Simulation summary

| Compound | Space group | Case | experiment | Method | Remark | Calculated band gap [eV] |
|---|---|---|---|---|---|---|
| cubic Ba3PbO (barium lead oxide) | Pm-3m, #221 | lattice parameters set to Sr3PbO values | - | HSE06 | - | 0.0 |
| BiInSb4Te9 | - | free-standing 2D crystal | - | HSE06@PBE | doubtful: the k-points may have missed a band edge, or a crossing of bands | 0.7 |
| In2AlSb3 | I-4m2 | - | - | HSE06@PBE | - | 0.8 |
| ZrNCl | - | sheet, +0.75% uniaxial strain in its plane, at right angles to a shortest lattice vector | - | PBE0@PBE | - | 3.8 |
| In6TeS5 | - | sheet, -0.75% uniaxial strain along a shortest lattice vector | - | HSE06@PBE | - | 2.8 |
| cubic Fe-Co compound Fe7Co | Im-3m, #229 | biaxially strained by -2.4% in the (001) plane | - | PBEsol | - | 0.0 |
| orthorhombic Bi2Se3 (bismuth selenide) | Pnma, #62 | biaxially strained by -2.4% in the (010) plane | unstrained Bi2Se3 (tetradymite type, R-3m): band gap 0.28 eV | HSE06@PBE | - | 1.2 |
| CuBaF3 | Pm-3m | - | - | rev-vdW-DF2 | - | 0.0 |
| monoclinic HfW3O8 (hafnium tungsten oxide) | C2/m, #12 | - | - | PBE+rVV10L | - | 0.0 |
| monoclinic ordered Ga0.75Al0.25N | Cm, #8 | - | Ga0.75Al0.25N (alloy): optical gap 4.2 eV (film, nanostructure, 10 K, approximate absorption edge, waveguide layer in GaN quantum dot heterostructure, photoluminescence excitation) | HSE06@PBE | - | 3.5 |
| matlockite-type SrFCl | - | +2.4% biaxial strain in (001), no Poisson relaxation | - | HSE06@PBE | - | 7.4 |
| LiHNb2O6 | R3 | at 1.5 GPa | - | PBE0@PBE | - | 5.6 |
| hexagonal Ge3Hf3N8 | P-6, #174 | - | - | PBEsol | - | 1.6 |
| rhombohedral Au-Ag-In compound AuAg3In | R3m, #160 | +3% biaxial strain in (0001), no Poisson relaxation | - | PBEsol | - | 0.0 |
| trigonal ordered InP0.5As0.5 | P3m1, #156 | - | - | HSE06@PBE | - | 0.8 |
| elpasolite Cs2LiLaBr6 | - | - | - | r2SCAN | - | 4.4 |
| rhombohedral Ag | R-3m, #166 | ε_[1-100] = -1.5%, uniaxial | unstrained Ag (Fm-3m): band gap 0 eV (a metal, no gap) | PBEsol | - | 0.0 |
| rhombohedral Hf8O13 (hafnium oxide) | R-3, #148 | +1.6% biaxial strain in (10-10), no Poisson relaxation | - | PBE0@PBE | - | 2.0 |
| RuCo2NiSi8 | P2/m | -0.5% biaxial strain in the (001) plane | - | SCAN | - | 0.0 |
| hexagonal MoTe2 | - | biaxially strained by -1.5% in the (0001) plane | unstrained MoTe2 (2H, P63/mmc): band gap 0.88 eV (300 K, infrared measurement at ambient conditions) | LDA | - | 0.7 |
| TiSn2GeO8 | Cmm2 | - | - | LDA | - | 1.9 |
| NaCl-type AgCl | - | ε_[110] = +0.75%, uniaxial | unstrained AgCl (Fm-3m): band gap 3.28 eV | PBEsol | - | 0.7 |
| monoclinic In3Al3P4As2 | Cm, #8 | biaxially strained by +0.8% in the (010) plane | - | HSE06@PBE | - | 2.1 |
| PbF2 | P41212 | - | PbF2 (Fm-3m): band gap 5.84 eV (298 K, reflectance) | PBE | - | 4.2 |
| rhombohedral CaGa2As2 (calcium gallium arsenide) | R-3m, #166 | - | - | SCAN | - | 0.0 |
| tetragonal ordered Hf0.25Zr0.75O2 | P-42m, #111 | biaxially strained by -1% in the (110) plane | - | GW (G₀W₀@PBEsol) | - | 5.7 |
| monoclinic CdAlS2Cl | P2/m, #10 | lattice parameters set to CdScS2Cl values | - | HSE06 | - | 1.9 |
| hexagonal Nb6AlSiC4 | P-6m2, #187 | shear strain of +4.5% between the [11-20] and [1-100] directions | - | PBE | - | 0.0 |
| cubic GaN | - | - | band gap 3.3 eV (zincblende, 0 K, direct) | HSE06@PBE | - | 3.0 |
| trigonal PbZnS2 (lead zinc sulfide) | P3m1, #156 | lattice parameters set to PbCdS2 values | - | HSE06 | - | 1.8 |
| tetragonal AgGaS2 | - | at a pressure of 1 GPa | AgGaS2 (chalcopyrite, I-42d) at ambient pressure: band gap 2.63 eV (direct) | PBEsol | - | 1.0 |
| YAlO3 | Pnma | - | - | PBE | - | 5.6 |